Computed values

[PET-OMat-S (machine-learned potential)] CaFeSi₂ (Cmcm): formation energy = -0.37 eV/atom
[HSE06] KMg4PAs2 (P4/mmm), at 1 GPa: electron effective mass = 0.38 m_e
[WC] MnBiO3 (Pm-3m): magnetic moment = 0.75 μB/atom [expt.: MnBiO3 (monoclinic distorted perovskite, C2/c): saturation moment per atom = 0.784 μB (magnetization)]
[SCAN] SnHgS₂ (P3m1), at 2 GPa: volume = 28.1 Å³/atom
[r2SCAN] Au₂CdZn (P4/mmm), started as P4/mmm (remark: doubtful): lattice constant a = 3.146 Å, lattice constant c = 6.966 Å
[LDA] MoFe₂Pt (I-4m2): formation energy = -0.14 eV/atom
[PBEsol] Pt₁₂CoNi₂ (I4/m): lattice constant a = 6.079 Å, lattice constant c = 11.55 Å, density = 19.59 g/cm³, mean distance to the nearest neighbour = 2.686 Å
[MACE-MPA-0 (machine-learned potential)] Cd₇BeS₆Se₂ (P3m1), -2% biaxial strain in the (11-20) plane: energy relative to the unstrained cell = 4.443 meV/atom, mean in-plane stress, positive in tension = -1.348 GPa
[LDA] Nb₂SSeTe₂ (P3m1), P3m1 order with 31% unlike pairs: density of states within about 0.4 eV of the Fermi level = 0.762 states/eV per atom
[r2SCAN+rVV10] Co6NiTa2V2 (P3m1): density of states within about 0.4 eV of the Fermi level = 0.855 states/eV per atom
[vdW-DF-C09] AuIn₃As₂S₂ (P-4m2): formation energy = -0.25 eV/atom
[PET-OMAD-S (machine-learned potential)] NaAg₂LaP₂ (P-3m1): formation energy = -0.67 eV/atom
[LDA] SrHgAs (P-6m2): density of states within about 0.2 eV of the Fermi level = 0.651 states/eV per atom, mean Fermi velocity = 4.766 10⁵ m/s
[r2SCAN] Ag3NbO4 (I-42m): density = 6.113 g/cm³, mean distance to the nearest neighbour = 2.036 Å, lattice constant a = 5.087 Å, lattice constant c = 10.09 Å, mean distance from the Ag site to its 4 nearest neighbours = 2.331 Å
[MACE-MPA-0 (machine-learned potential)] NdNiBi (F-43m): volume = 24.2 Å³/atom
[PBEsol] Au2AlGaSSe3 (P1), on the lattice of Ag2AlGaSSe3: shear modulus (Hill average) = 14.82 GPa, Young's modulus (Hill average) = 39.20 GPa, Poisson's ratio (Hill average) = 0.323, longitudinal speed of sound in a polycrystal = 2.885 km/s, transverse speed of sound in a polycrystal = 1.477 km/s
[MACE-MPA-0 (machine-learned potential)] Ru₂NiCuAl₂ (P4mm): lowest optical phonon at the zone centre (negative if imaginary) = 65.72 cm⁻¹
[rVV10] TiSnSe2Te2 (P2/m): bulk modulus = 35 GPa
[r2SCAN] NiPt (Amm2), +1% uniaxial strain along [001]: volume = 13.3 Å³/atom
[HSE06] Sr2LuO3F (P4/nmm): computed smallest direct gap = 4.607 eV
[TASK] Al2B3N4As (Imm2): density of states within about 0.2 eV of the Fermi level = 0.083 states/eV per atom
[HISS+SOC] burnt lime (Pm-3m): computed smallest direct gap = 5.757 eV, hole mass (harmonic mean over directions) = 0.742 m_e [expt.: CaO (Fm-3m): smallest direct gap = 7.08 eV (assigned to Γ though others put the least direct gap at X, at an unstated temperature)]
[rigid-ion Morse (force field)] ZrSn3O8 (Cm): volume = 14.3 Å³/atom
[HSE06+D3(BJ)] Hf₂TaTe₆ (C2/m): formation energy = -0.75 eV/atom